First-principles data

- Mg2ZnO3 (Cmcm, orthorhombic): r²SCAN a 4.221 Å, b lattice parameter 12.69 Å, cell length c 4.221 Å, D_calc 4.758 g/cm³, average distance from each atom to its closest neighbor 2.094 Å
- 2H-WSe2 (P63/mmc): r²SCAN+D3(BJ) a 3.299 Å, cell length c 13.07 Å, D_calc 9.209 g/cm³, average distance from each atom to its closest neighbor 2.530 Å, minimum distance from Se to its nearest neighbors 2.530 Å, distance from selenium to the furthest atom in its first coordination sphere 2.530 Å [experiment: a = 3.287, c = 12.983 Å (2H hexagonal, powder, 300 K, synchrotron XRD), density = 9.2 g/cm³]
- SnSi7 (R3): r²SCAN a 9.697 Å, cell length c 5.810 Å, D_calc 3.320 g/cm³, average distance from each atom to its closest neighbor 2.371 Å, minimum distance from Si to its nearest neighbors 2.322 Å, distance from silicon to the furthest atom in its first coordination sphere 2.615 Å
- GeSb2S4 (R-3m, rhombohedral), biaxial ε_∥ = -2%, (0001) plane: r²SCAN+rVV10 a 3.788 Å, cell length c 37.95 Å, D_calc 4.696 g/cm³, average distance from each atom to its closest neighbor 2.653 Å, minimum distance from Ge to its nearest neighbors 2.678 Å, distance from germanium to the furthest atom in its first coordination sphere 2.678 Å
- ZnHfN2 (I-42d): r²SCAN a 4.701 Å, cell length c 9.727 Å, D_calc 8.400 g/cm³, average distance from each atom to its closest neighbor 2.055 Å
- Fe2Ga2S5 (P-3m1, trigonal): r²SCAN+rVV10 (remark: not the ground state) a 3.611 Å, cell length c 15.04 Å, D_calc 4.024 g/cm³, average distance from each atom to its closest neighbor 2.317 Å, minimum distance from Ga to its nearest neighbors 2.195 Å, distance from gallium to the furthest atom in its first coordination sphere 2.325 Å
- BaPbHgO2Br2 (Cm, monoclinic): r²SCAN a 12.02 Å, b lattice parameter 4.154 Å, cell length c 8.375 Å, D_calc 6.918 g/cm³, average distance from each atom to its closest neighbor 2.509 Å, angle between the a and c axes of the conventional cell 122.2 deg
- Mg7ZnO8 (Pmmm): r²SCAN a 2.975 Å, b lattice parameter 5.947 Å, cell length c 8.409 Å, D_calc 4.057 g/cm³, average distance from each atom to its closest neighbor 2.095 Å
- MoVSe2Te2 (P3m1, trigonal): r²SCAN+rVV10 a 3.448 Å, cell length c 13.48 Å, D_calc 6.698 g/cm³, average distance from each atom to its closest neighbor 2.581 Å
- Hf6CuAg5 (Cmm2, orthorhombic): r²SCAN a 4.809 Å, b lattice parameter 14.42 Å, cell length c 6.546 Å, D_calc 12.25 g/cm³, average distance from each atom to its closest neighbor 2.825 Å
- φ-AgIn2: r²SCAN a 6.856 Å, cell length c 5.729 Å, D_calc 8.323 g/cm³, average distance from each atom to its closest neighbor 2.929 Å, minimum distance from Ag to its nearest neighbors 2.865 Å, distance from silver to the furthest atom in its first coordination sphere 2.962 Å [experiment: a = 6.883, c = 5.615 Å (CuAl2 type)]
- SnWS4 (P1): rVV10 a 3.431 Å, b lattice parameter 6.222 Å, cell length c 6.512 Å, D_calc 5.434 g/cm³, average distance from each atom to its closest neighbor 2.463 Å, average distance from Sn to its 6 nearest neighbors 2.760 Å
- Sn2HfGeN4 (Cm, monoclinic): r²SCAN a 9.431 Å, b lattice parameter 5.850 Å, cell length c 5.280 Å, D_calc 7.348 g/cm³, average distance from each atom to its closest neighbor 1.977 Å, angle between the a and c axes of the conventional cell 122.3 deg
- rock-salt magnesium selenide, external pressure of 3 GPa: r²SCAN a 5.389 Å, D_calc 4.382 g/cm³, average distance from each atom to its closest neighbor 2.695 Å, minimum distance from Se to its nearest neighbors 2.695 Å, distance from selenium to the furthest atom in its first coordination sphere 2.695 Å, volumetric strain -4.030 % [experiment: MgSe (rock salt, Fm-3m) at ambient pressure: density = 4.2 g/cm³; MgSe (rock-salt, Fm-3m) at ambient pressure: a = 5.45 Å (298 K)]
- full-Heusler LiRh2Si: r²SCAN a 5.743 Å, D_calc 8.444 g/cm³, average distance from each atom to its closest neighbor 2.487 Å
- BeTe (beryllium telluride) (P4_2/mnm, tetragonal): r²SCAN a 6.881 Å, cell length c 4.014 Å, D_calc 4.774 g/cm³, average distance from each atom to its closest neighbor 2.428 Å, minimum distance from Be to its nearest neighbors 2.428 Å, distance from beryllium to the furthest atom in its first coordination sphere 2.478 Å [experiment: BeTe (F-43m): density = 5.09 g/cm³]